Calculated properties

- chalcopyrite AgInSe₂: PW91 formation enthalpy -0.4 eV atom⁻¹ [measured: formation enthalpy -241.8 kJ/mol]
- InGaMgO4 (space group R3m), neutral In-on-Ga antisite, 28-atom cell: HSE06@PBE calculated maximum bandgap in the neighbourhood of the Fermi energy 3.558 eV, calculated energy gap between occupied and unoccupied states 3.558 eV
- Cu3Pt (space group Pm-3m), (111) surface, 6.4 Å film: WC (remark: doubtful) near-Fermi-level density of states (DOS, window half-width ≈ 0.2 eV) 0.360 states/eV per atom
- In₂Ga₄AlSb₇ (space group R3m): DFT-PBE formation enthalpy -0.1 eV atom⁻¹
- SnGe4SeTe4 (space group Cm), As substituting for Te (site 4 of 4), 1 in 12: r²SCAN+rVV10 unit-cell parameter a 7.125 Å, b-axis lattice constant 4.179 Å, c 17.94 Å, average bond length at the dopant site (3 nearest neighbors) 2.581 Å, volumetric strain based on volume per atom -2.894 %
- LiNiO₆I(11-20) slab (space group P312), 5.0-Å-thick slab: PET-MAD-S 1.6 (machine-learned potential) surface energy σ 1.4 J/m2
- MgC₄H₄O₄ (space group C2), V_O× (site 2 of 2), 26-atom supercell, referenced to the pure elements: DFT-r2SCAN (remark: doubtful: it includes the strain energy of another functional's geometry) energy of formation 5.0 eV
- La₂Sb (space group I4/mmm), Ge_Sb, 25% Ge doping, +1.6% biaxial strain in the (001) plane: DFT-PBEsol near-Fermi-level density of states (DOS, window half-width ≈ 0.4 eV) 1.177 states/eV per atom
- TiNb₂N₃(0 1 0) slab (space group Cmcm), 7.6-Å-thick slab: DFT-r2SCAN work function 3.8 eV
- SrPd₂As₂(1 0 0) slab (space group P4/nmm), 6.6-Å-thick slab: DFT-PBEsol work function 4.1 eV
- PbCd₄Se₅ (space group Imm2): PET-MAD-S 1.6 (machine-learned potential) lowest zone-centre optic mode frequency (negative when imaginary) 15.08 cm⁻¹
- Pb₄SnSe₃Te₂ (space group R3m): DFT-PBE directionally averaged hole effective mass (harmonic mean) 0.122 m₀
- FeCoB₂(0 1 0) slab (space group Amm2), 4.3-Å-thick slab: DFT-PBE near-Fermi-level density of states (DOS, window half-width ≈ 0.2 eV) 0.902 states/eV per atom, spin polarisation of the electronic states near the Fermi level -42.32 %, maximum local spin moment 2.079 μ_B
- ordered In₀.₅Al₀.₅Sb (space group P3m1), Zn_In, 11.1% Zn substitution: DFT (LDA) calculated maximum bandgap in the neighbourhood of the Fermi energy 0.529 eV, calculated energy gap between occupied and unoccupied states 0.000 eV
- α-PbO2-type GeO₂(0 0 1) slab, 7.3-Å-thick slab: PBE0@PBE calculated direct band gap 4.545 eV [measured: bulk GeO2 (rutile, P42/mnm): band gap 4.68 eV (10 K, optical absorption)]
- LiPd₂Tl (space group I4/mmm), Pb_Tl, site fraction 1/8: LAK (remark: doubtful: it includes the strain energy of another functional's geometry) substitution energy -0.2 eV
- Sn₂PtS₄Se₂ (space group P3m1): PET-OMat-S+D3(BJ) (machine-learned potential) formation enthalpy -0.5 eV atom⁻¹
- L10 NiZn(1 1 0) slab, 9.4-Å-thick slab: WC near-Fermi-level density of states (DOS, window half-width ≈ 0.2 eV) 0.492 states/eV per atom
- Bi2Cl3I3, sheet: LAK (remark: doubtful) VBM depth below vacuum 7.0 eV
- TaSi4C5 (space group P3m1), Ti substituting for Ta, 1 in 4: DFT-PBEsol unit-cell parameter a 3.131 Å, c 13.01 Å, average bond length at the dopant site (4 nearest neighbors) 2.024 Å, volumetric strain based on volume per atom -0.572 %
- ilmenite CdSnO₃ (space group R-3): DFT-r2SCAN calculated band gap 1.8 eV [measured: band gap 3.07 eV (ilmenite)]
- Ta₃Ge₂Si₄(0 0 1) slab (space group C222), 20.0-Å-thick slab: DFT (LDA) near-Fermi-level density of states (DOS, window half-width ≈ 0.2 eV) 0.561 states/eV per atom
- SrZn2AsSb (space group P3m1), (11-20) surface, 6.5 Å film: DFT-PBEsol surface energy σ 0.6 J/m2
- AgCd2AlTe4 (space group Pmm2), neutral Te-on-Cd antisite, 32-atom cell, from the pure elements: DFT-PBE (remark: doubtful: it includes the strain energy of another functional's geometry) energy of formation 1.8 eV
- WN (space group P6₃mc): DFT-PBEsol near-Fermi-level density of states (DOS, window half-width ≈ 0.4 eV) 0.656 states/eV per atom
- Rh₂CoNiAl₄ (space group P4/mmm), V_Al×, 32-atom simulation cell: DFT-PBEsol (remark: doubtful) net spin magnetisation per cell 0.000 μ_B
- Ga₄PAs₂Sb (space group Cm): DFT-PBE cell volume per atom 24 Å³ per atom
- MoRe3S4Te4 (space group R3m): DFT-r2SCAN (remark: doubtful) near-Fermi-level density of states (DOS, window half-width ≈ 0.4 eV) 0.240 states/eV per atom
- Y₂CaSe₄ (space group Fd-3m): DFT-PBE average electron effective mass 0.51 m₀
- AlAs, (110)-oriented film, ~14 Å thick, outermost As replaced by Sb: PBE+D3(BJ) calculated direct band gap 1.000 eV
- ordered In₀.₈Ga₀.₂P(11-20) slab (space group R3m), 8.3-Å-thick slab: DFT-HSE06 VBM depth below vacuum 5.7 eV
- enargite-type Cu₃PS₄, Pᵢ×, 32-atom simulation cell: PBE+D3 net spin magnetisation per cell 0.962 μ_B, maximum local spin moment 0.132 μ_B